{"formula": "V2CrMn3", "sg": "R-3m", "xc": "HSE", "calculated bandgap energy [eV]": 0.0}
{"formula": "CsKTeF6", "sg": "P312, no. 149", "case": "+1.2% shear strain between [0001] and [11-20]", "xc": "r²SCAN", "optical transition energy (median) [eV]": 9.263, "E_strain [meV atom⁻¹]": 0.057, "shear stress component [GPa]": 0.074}
{"formula": "Fe5In intermetallic", "sg": "P4/mmm, no. 123", "xc": "BLYP", "calculated bandgap energy [eV]": 0.0}
{"formula": "Ta2MnS2Se4", "sg": "P3m1, no. 156", "case": "spins ferromagnetic", "xc": "rev-vdW-DF2", "N(E) within ~0.4 eV of E_F [states/eV per atom]": 0.657, "spin polarization ratio near the Fermi energy [%]": -8.61, "largest local spin magnetic moment μ_spin [μ_B]": 2.576}
{"formula": "Hf3Mn2Pd", "sg": "P4/mmm", "case": "+1% biaxial strain in the (110) plane", "xc": "r²SCAN", "N(E) within ~0.2 eV of E_F [states/eV per atom]": 0.395, "average in-plane stress (tensile positive) [GPa]": 2.744}
{"formula": "Sc4CSb2", "sg": "I4/mmm, no. 139", "xc": "PET-OMat-S (machine-learned potential)", "G_VRH [GPa]": 36.02, "VRH Young's modulus [GPa]": 93.57, "elastic constant C11 [GPa]": 159.6, "elastic constant C12 [GPa]": 29.75, "elastic constant C13 [GPa]": 37.62, "elastic constant C33 [GPa]": 170.3}
{"formula": "UAsTe", "sg": "P4/nmm, no. 129", "case": "+4.5% biaxial strain in the (001) plane", "xc": "GGA-PBEsol", "unit-cell edge length a [Å]": 4.255, "lattice constant c [Å]": 8.214, "density ρ [g/cm3]": 9.839, "mean distance to the closest neighbouring atom [Å]": 3.015, "shortest As nearest-neighbour distance [Å]": 2.943, "distance from arsenic to the furthest atom in its first coordination sphere [Å]": 3.009, "expt.": "unstrained UAsTe (UGeTe type, I4/mmm): density = 9.836 g/cm³ (X-ray diffraction); unstrained UAsTe (P4/nmm): a = 4.167, c = 8.764 Å (diffraction)"}
{"formula": "α-oxygen", "sg": "C2/m, no. 12", "case": "-4.5% biaxial strain in the (100) plane, other dimensions held", "xc": "DFT-LDA", "largest local spin magnetic moment μ_spin [μ_B]": 0.806}